Simulation summary

* gold(I) bromide (AuBr) in Fm3̄m: DFT (r2SCAN) (remark: doubtful) volume 23.7 Å³ per atom [experiment: AuBr (I41/amd): volume 27.85 Å³/atom (diffraction)]
* CuNi in P6̄m2, -1% biaxial strain in the (0001) plane: DFT-PBEsol (remark: doubtful) volume 10.7 Å³ per atom
* cubic germanium telluride in Fm3̄m: DFT (LDA) volume 25.0 Å³ per atom [experiment: volume 27.16 Å³/atom (diffraction)]
* SrRuO3 in I4/mcm, -1.6% biaxial strain in the (100) plane: MACE-MPA-0 (machine-learned potential) volume 12.4 Å³ per atom [experiment: unstrained SrRuO3 (Pnma): volume 12.08 Å³/atom (diffraction)]
* ZrTi4N5 in I4/m, -3% uniaxial strain along [100]: GFN1-xTB (tight binding) volume 9.2 Å³ per atom
* TaLaBa₂O₆ in R3̄: DFT-PBE volume 16.6 Å³ per atom
* Ag₂Si₂O₅ in P2: SevenNet-0+D3(BJ) (machine-learned potential) volume 14.6 Å³ per atom
* Na in P63/mmc: PET-OMAD-S (machine-learned potential) volume 36.4 Å³ per atom [experiment: volume 37.81 Å³/atom (5 K, diffraction)]